{"formula": "Nb", "sg": "Fd-3m", "xc": "rSCAN", "volume [Å³ per atom]": 18.6, "experiment": "Nb (Im-3m): volume = 17.98 Å³/atom (diffraction)"}
{"formula": "orthorhombic TaVCo6", "sg": "Cmmm, orthorhombic", "xc": "AM05", "remark": "doubtful", "DOS within ~0.2 eV of EF [states/eV per atom]": 1.132, "electron spin polarization in an energy window around EF [%]": -45.68, "largest local spin magnetic moment μ_spin [μ_B]": 1.019}
{"formula": "NbCoSi", "sg": "P-62m", "xc": "DFT-PBEsol", "E_f [eV atom⁻¹]": -0.70}
{"formula": "Sr2ZnPbS4", "sg": "P2/m", "xc": "DFT-PBEsol", "polycrystalline shear wave velocity [km s⁻¹]": 2.174, "ΘD (elastic) [K]": 250.5}
{"formula": "orthorhombic WV2C3", "sg": "Amm2, orthorhombic", "xc": "WC", "DOS within ~0.2 eV of EF [states/eV per atom]": 0.769, "electron spin polarization in an energy window around EF [%]": -3.04, "largest local spin magnetic moment μ_spin [μ_B]": 0.294}
{"formula": "orthorhombic InAl2P3", "sg": "Pmn21, orthorhombic", "xc": "DFT (r2SCAN)", "G_Hill [GPa]": 45.63, "VRH-averaged elastic modulus E [GPa]": 115.6, "νH": 0.267, "HV (empirical estimate) [GPa]": 6.890, "longitudinal wave velocity of the polycrystalline aggregate [km s⁻¹]": 6.613}
{"formula": "SrCaO4", "sg": "C2", "xc": "r2SCAN+D3(BJ)-ATM", "calculated band gap Eg [eV]": 3.61}
{"formula": "TiTaNbC3", "sg": "P4mm", "case": "on the lattice of VTaNbC3", "xc": "DFT-PBEsol", "bulk resistivity at room temperature [micro-ohm cm]": 16.4}
{"formula": "rhombohedral Cs3SbTe3", "sg": "R3m, rhombohedral", "xc": "B3PW91", "calculated minimum direct band gap [eV]": 2.334}
{"formula": "Cd2Sn2P3Sb", "sg": "C2", "case": "+1.5% biaxial strain in the (010) plane", "xc": "PET-OMat-S (machine-learned potential)", "strain energy [meV per atom]": 2.812, "avg. in-plane stress (+ = tension) [GPa]": 0.998}
{"formula": "orthorhombic ZrZnInAl", "sg": "Pmmm, orthorhombic", "xc": "optB88-vdW", "DOS within ~0.2 eV of EF [states/eV per atom]": 0.274, "mean Fermi velocity ⟨vF⟩ [10⁵ m/s]": 7.724}
{"formula": "cubic TaC", "case": "(110) biaxial strain, ε = -0.5%", "xc": "DFT-PBEsol", "remark": "without LO-TO splitting", "highest Γ-point phonon frequency [1/cm]": 579}
{"formula": "tetragonal Hf2WPd", "sg": "P4/mmm, tetragonal", "xc": "DFT (LDA)", "DOS within ~0.2 eV of EF [states/eV per atom]": 0.678, "mean Fermi velocity ⟨vF⟩ [10⁵ m/s]": 4.383}
{"formula": "rhombohedral SrCaS2", "sg": "R-3m, rhombohedral", "xc": "DD-PBE0", "calculated band gap Eg [eV]": 3.91}
{"formula": "NaLaYAg", "sg": "P4mm", "xc": "DFT-PBEsol", "DOS within ~0.2 eV of EF [states/eV per atom]": 0.996, "G_Hill [GPa]": 13.66, "VRH-averaged elastic modulus E [GPa]": 34.77, "single-crystal elastic constant C11 [GPa]": 40.83, "single-crystal elastic constant C12 [GPa]": 22.32, "single-crystal elastic constant C13 [GPa]": 20.30}
{"formula": "wurtzite MgTe", "xc": "HSE12s", "lowest zone-centre optic mode frequency (negative when imaginary) [1/cm]": 42.03}
{"formula": "tetragonal RbNaMg2As2", "sg": "P4mm, tetragonal", "xc": "hybrid DFT (HSE06)", "volume [Å³ per atom]": 27.2}
{"formula": "cubic BaZrF6", "sg": "Fm-3m, cubic", "xc": "PET-MAD-S 1.6 (machine-learned potential)", "remark": "without LO-TO splitting", "highest Γ-point phonon frequency [1/cm]": 601}
{"formula": "HfSnO4", "sg": "C2/m", "xc": "r2SCAN+D3(BJ)", "calculated band gap Eg [eV]": 3.02}
{"formula": "w-BN", "sg": "P63mc", "case": "+0.5% biaxial strain in the (11-20) plane", "xc": "non-SCC DFTB (tight binding)", "strain energy [meV per atom]": 0.705, "avg. in-plane stress (+ = tension) [GPa]": 3.501}
{"formula": "MnAl", "sg": "Pm-3m", "case": "-1.6% biaxial strain in the (110) plane", "xc": "optPBE-vdW", "magnetization M [Bohr magnetons per atom]": 0.92}
{"formula": "trigonal Sn3BiSbSe6", "sg": "P312, trigonal", "xc": "r2SCAN+rVV10", "volume [Å³ per atom]": 28.7}
{"formula": "monoclinic LiHSe", "sg": "Cc, monoclinic", "case": "uniaxial strain ∥ [001]: +0.8%", "xc": "MN15", "volume [Å³ per atom]": 18.1}
{"formula": "rhombohedral Cd3Hg2Te5", "sg": "R3m, rhombohedral", "xc": "PET-MAD-S 1.6 (machine-learned potential)", "remark": "without LO-TO splitting", "highest Γ-point phonon frequency [1/cm]": 155}
{"formula": "Al5PAs3Sb", "sg": "R3m", "xc": "DFT-PBEsol", "reciprocal of the direction-averaged inverse hole effective mass [m_0]": 0.275, "G_Hill [GPa]": 37.68, "VRH-averaged elastic modulus E [GPa]": 95.77, "single-crystal elastic constant C11 [GPa]": 126.6, "single-crystal elastic constant C12 [GPa]": 43.84}
{"formula": "Zr4RhGe", "sg": "I422", "xc": "OFR2", "E_f [eV atom⁻¹]": -0.64}
{"formula": "rhombohedral GdScO2", "sg": "R-3m, rhombohedral", "case": "at 4 gigapascals", "xc": "DFT-PBEsol", "magnetization M [Bohr magnetons per atom]": 1.75}
{"formula": "trigonal Ga5Sc3N8", "sg": "P3m1, trigonal", "xc": "PET-OMAD-S (machine-learned potential)", "E_f [eV atom⁻¹]": -1.00}
{"formula": "tetragonal AlN", "sg": "P42/mnm, tetragonal", "xc": "DFT-PBEsol", "remark": "without LO-TO splitting", "highest Γ-point phonon frequency [1/cm]": 805, "experiment": "AlN (F-43m): highest zone-centre phonon = 646 cm⁻¹ (film, infrared spectroscopic ellipsometry)"}
{"formula": "orthorhombic PrInSe2", "sg": "Amm2, orthorhombic", "xc": "PBEsol+SOC", "calculated band gap Eg [eV]": 0.00}
{"formula": "tetragonal HfNb2N", "sg": "P4/nmm, tetragonal", "case": "(001) biaxial strain, ε = +2%", "xc": "hybrid DFT (HSE06)", "strain energy [meV per atom]": 9.806, "avg. in-plane stress (+ = tension) [GPa]": 5.406}
{"formula": "hexagonal CaZnSn", "sg": "P63/mmc, hexagonal", "xc": "DFT (r2SCAN)", "crystal density [g/cm³]": 4.948, "mean distance to the closest neighbouring atom [angstrom]": 2.868, "unit-cell edge length a [angstrom]": 4.539, "lattice constant c [angstrom]": 8.432, "Ca-site bond length averaged over the 12 nearest neighbours [angstrom]": 3.363}